According to r2SCAN+DMFT at 600 K with a fixed double counting, paramagnetic, Co4Ge5 in Pnma, #62 has a DMFT-calculated electronic gap of the paramagnet of 0.0 eV, an effective mass enhancement from dynamical mean-field theory of 1.40, a DMFT electronic specific heat coefficient per formula unit of 17.4 mJ/(mol K²), a maximum instantaneous local moment along a single axis (DMFT) of 1.38 μB and a DMFT long-time local moment along one axis in the paramagnetic state, maximum over sites of 0.23 μB.
At the r2SCAN level, hexagonal BiO4P in P3121, #152 shows a V/N of 15.3 Å3/atom. Experiment gives it a volume of 15.08 Å³/atom (diffraction).
According to the RPA on formation and cohesion (on r2SCAN's orbitals), Ru5Ta3 in Pbam, #55 has an E_f (RPA) of -0.37 eV/atom and an E_coh (RPA) of 7.50 eV/atom.
At the r2SCAN+rVV10 level, PtInS4 in P-3m1 shows a volumetric mass density of 5.96 g/cm3, an energy above the lowest-energy combination of other phases of 87 meV atom⁻¹ and a crystal binding energy relative to isolated atoms of 3.97 eV/atom.